Simulation summary

According to CHGNet 0.3.0+D3(BJ) (machine-learned potential), Sr2NCl in R-3m (+2% biaxial strain in the (0001) plane) has a volume per atom of 23 A^3/atom. As measured, unstrained Sr2NCl (R-3m) has a volume of 22.81 Å³/atom (diffraction).